DFT results

- Ag3CuNi2Sn2 in Pm, +2% uniaxial strain along [001]: DFT (r2SCAN) cell volume per atom 16 A^3/atom
- Ba in P63/mmc: DFT (LDA) cell volume per atom 53 A^3/atom [expt.: Ba (Im-3m): volume = 62.50 Å³/atom (5 K, diffraction)]
- NdAlO₃ (neodymium aluminate) in R3̄c, No. 167: MACE-MPA-0 (machine-learned potential) cell volume per atom 11 A^3/atom [expt.: volume = 10.69 Å³/atom (diffraction)]
- MgGeN₂ (magnesium germanium nitride) in R3m, No. 160, biaxial ε∥ = +2%, (0001) plane: LAK cell volume per atom 13 A^3/atom
- cobalt nickel silicide (CoNi₂Si₆) in Immm, No. 71, under 2.5 GPa pressure: SevenNet-0 (machine-learned potential) cell volume per atom 13 A^3/atom
- L11 PtAg in R3̄m, No. 166: DFT-PBE cell volume per atom 16 A^3/atom
- chalcopyrite silver gallium sulfide: DFT-PBEsol cell volume per atom 21 A^3/atom [expt.: volume = 21.15 Å³/atom (diffraction)]
- gallium scandium oxide (GaScO₃) in Cm, No. 8: DFT-PBEsol cell volume per atom 12 A^3/atom
- C15 HfW₂ in Fd3̄m, No. 227: DFT-PBEsol cell volume per atom 18 A^3/atom [expt.: volume = 18.23 Å³/atom (diffraction)]
- Hf5SnN6 in C2/m, +2.4% biaxial strain in the (010) plane: MACE-MPA-0 (machine-learned potential) cell volume per atom 12 A^3/atom
- α-cristobalite GeO2 in P41212: CHGNet 0.3.0 (machine-learned potential) cell volume per atom 15 A^3/atom [expt.: GeO2 (P42/mnm): volume = 9.21 Å³/atom (diffraction)]
- ytterbium rhenium manganese antimonide (YbReMnSb₂) in P3m1, No. 156, under 4 GPa pressure: DFT-PBE cell volume per atom 22 A^3/atom